Calculated properties

Formula & Symmetry & Functional & V/N [A^3/atom] & lab value \\
\hline
NdPO4 & P21/c & revPBE & 13 & volume = 12.14 Å³/atom (diffraction) \\
YNiGe$_3$ & Cmmm & r²SCAN+rVV10 & 18 & - \\
body-centered cubic V & - & r²SCAN+D3 & 13 & volume = 13.82 Å³/atom (diffraction) \\
1T-ZrS2 & P-3m1 & vdW-DF2 & 25 & - \\